compound; space group; system; theory; result; experiment
AlB2-type ScB2; P6/mmm; -0.8% biaxial strain in the (0001) plane; hybrid DFT (HSE06); mean atomic volume 9.8 Å³ per atom; unstrained ScB2 (P6/mmm): volume 10.08 Å³/atom (diffraction)
Fr2Na3Br4Cl; C2/m; -; DFT (PBEsol); "polycrystalline transverse sound velocity 1.340 km s⁻¹; Debye characteristic temperature from elastic data 137.6 K"; -
In4NP2As; Cm; -; DFT (r2SCAN); softest optical mode frequency at q = 0 (negative if unstable) 51.10 cm^-1; -
VMoP2; Pmm2; 3 + 3 superlattice; DFT (PBEsol); "electron-phonon coupling parameter 0.280; mean free path of electrons at room temperature 6.311 nm"; -
rocksaline MgMoN₂; -; -; PET-OMat-S (machine-learned potential); "softest optical mode frequency at q = 0 (negative if unstable) 113.6 cm^-1; orientation-averaged phonon thermal conductivity at room temperature 51.23 W m-1 K-1; lattice contribution to the thermal conductivity normal to the c axis at room temperature 63.76 W m-1 K-1; phonon thermal conductivity along the c-axis at room temperature 26.16 W m-1 K-1; mean phonon thermal conductivity κph at room temperature, excluding phonon-isotope scattering 61.64 W m-1 K-1"; -
Tl2HgSiSe4; I-42m; at 1 GPa; DFT-LDA; mean atomic volume 24.4 Å³ per atom; -
CdP₂; Pna2₁; +1.2% biaxial strain in the (001) plane; DFT (PBEsol); "elastic strain energy 2.061 meV per atom; average in-plane stress (tensile positive) 1.197 GPa"; -
SnHfSi₂O₇; C2; -; MS-PBEl; calculated energy band gap 3.31 eV; -
Ba4CaSe5; I4/mmm; -; DFT (r2SCAN); ΔEf -2.33 eV per atom; -
SrRu₂GeAs; I4mm; -; DFT (r2SCAN); mean atomic volume 19.2 Å³ per atom; -
TiTaWMo; Pmmm; -; PET-MAD-S 1.6 (machine-learned potential); softest optical mode frequency at q = 0 (negative if unstable) 116.0 cm^-1; -
VZrS3Se; Cm; -; PBEsol+SOC; calculated energy band gap 0.00 eV; -
SnSi₅N₈; Pm; -; HSEsol+SOC; calculated energy band gap 4.45 eV; -
Y₂Ag₂Se₃S; Cm; -; HISS; calculated energy band gap 3.10 eV; -
MgRh₂NiC; P4/mmm; -0.8% biaxial strain in the (110) plane; DFT-LDA; "N(E) within ~0.2 eV of EF 0.275 states/eV per atom; elastic strain energy 1.868 meV per atom; average in-plane stress (tensile positive) -3.115 GPa"; -
MgYAlGe₂; P3m1; -; HSE03; softest optical mode frequency at q = 0 (negative if unstable) 113.8 cm^-1; -